At the r2SCAN level, a neutral iridium vacancy (next to 2 In and 10 Ir) in InIr7 [Fm-3m, #225] (periodic cell with 32 atoms) shows a DOS near EF (about ±0.4 eV) of 0.762 states/eV per atom. According to rev-vdW-DF2, the (010) surface of IrP2 [P21/c] (5.8 Å film) has an ionization energy of 5.53 eV. According to r2SCAN, TaCrGaC [P-3m1] has a DOS near EF (about ±0.4 eV) of 0.607 states/eV per atom. According to rVV10, a freestanding sheet of I2Pb [P3m1, #156] (3 monolayers) has a computed Eg^dir of 2.154 eV. Measurements on I2Pb (R-3m) find a band gap of 2.98 eV (film, 1 layer, scanning tunnelling spectroscopy). According to HISS, AgCuMg3Y3Zn [P-6, #174] has a DOS near EF (about ±0.4 eV) of 0.641 states/eV per atom. According to r2SCAN+SOC, a substitutional beryllium impurity at the tin site in SnTi2 [P63/mmc, #194] (sublattice concentration 1/12) (remark: doubtful: the average over energy may be far from the value at the Fermi level itself, and can even change the other way) has a DOS near EF (about ±0.4 eV) of 0.843 states/eV per atom. At the HSE06 level, a (110)-oriented surface of IrLa2Pd [P4/mmm, #123] (5.0 Å thin film) shows a work function of 2.53 eV. At the PET-MAD-S 1.6 (machine-learned potential) level, AlCl6Fr2K [Fm-3m, #225] (remark: without LO-TO splitting) shows a maximum zone-center phonon frequency (no LO-TO splitting) of 327 cm-1. According to HSE06, a (10-10)-oriented surface of Pb5S4Se2Sn [P-3m1, #164] (3.6 Å thin film) has an electron affinity (EA) of 3.54 eV. According to r2SCAN, a slab model of the (100) surface of Al2Au2Sr (ca. 9 Å thick, in the ordered crystal's own setting, outermost Al sites occupied by Ga) has a computed band gap of 0.00 eV. At the PET-OMat-S (machine-learned potential) level, a substitutional silver impurity at the aluminum site in AlN [F-43m, #216] (sublattice concentration 1/27) shows an energy of substitution of 7.49 eV. According to SevenNet-0 (machine-learned potential), a neutral Al-on-As antisite (site 3 of 3) in InAl5As6 [P1] (36-atom cell, from the pure elements) has an E_form of 2.00 eV. At the MACE-MPA-0 (machine-learned potential) level, a neutral Se vacancy (site 2 of 4) in a sheet of Hf3TiSe8 (36-atom cell, from the pure elements) shows an E_form of 1.71 eV. At the PET-OMat-S (machine-learned potential) level, a substitutional lead impurity at the aluminum site (site 2 of 2) in Al4Ga3N7 [C2/m, #12] (sublattice concentration 1/16) shows an energy of substitution of 7.23 eV. At the r2SCAN level, a (110)-oriented surface of Cu2LiSi [Fm-3m, #225] (6.0 Å thin film) shows a surface energy γ of 1.23 J/m². At the HSE06 level, a (11-20)-oriented surface of NaRhSe2 [R-3m, #166] (9.4 Å thin film) shows a computed Eg^dir of 0.900 eV. According to MACE-MPA-0 (machine-learned potential), MnSeSn4Te4 [I4, #79] has a V/N of 30.4 Å³/atom. At the r2SCAN level, a (101)-oriented surface of AlBaFGe [P4/nmm, #129] (7.7 Å thin film) shows a surface energy γ of 0.70 J/m². At the MACE-MPA-0 (machine-learned potential) level, the (001) surface of NiCu3 [Pmmn] (8.6 Å film) shows a surface energy γ of 1.41 J/m². At the r2SCAN level, a substitutional arsenic impurity at the silicon site in Nb3Si2 [P4/mbm, #127] (sublattice concentration 1/12) shows a DOS near EF (about ±0.4 eV) of 0.558 states/eV per atom. According to r2SCAN+SOC, a substitutional lead impurity at the hafnium site (site 2 of 2) in C6Hf3NbTa2 [P-3m1, #164] (sublattice concentration 1/9) (remark: doubtful: it includes the strain energy of another functional's geometry) has an energy of substitution of 8.74 eV. According to PBEsol, a neutral tellurium vacancy (site 3 of 5) in Pb4Se2Sn3Te5 [Cm, #8] (periodic cell with 42 atoms) has an average nearest-neighbor outward relaxation at the defect site of -0.142 Å and a greatest distance moved by any host atom of 0.409 Å. According to PBEsol, NiO6Y2Zn [R-3, #148] (remark: without LO-TO splitting) has a maximum zone-center phonon frequency (no LO-TO splitting) of 650 cm-1. According to r2SCAN, Al6CrHf [P4/mmm, #123] has a cell parameter a of 3.883 Å and a c-axis length of 8.417 Å.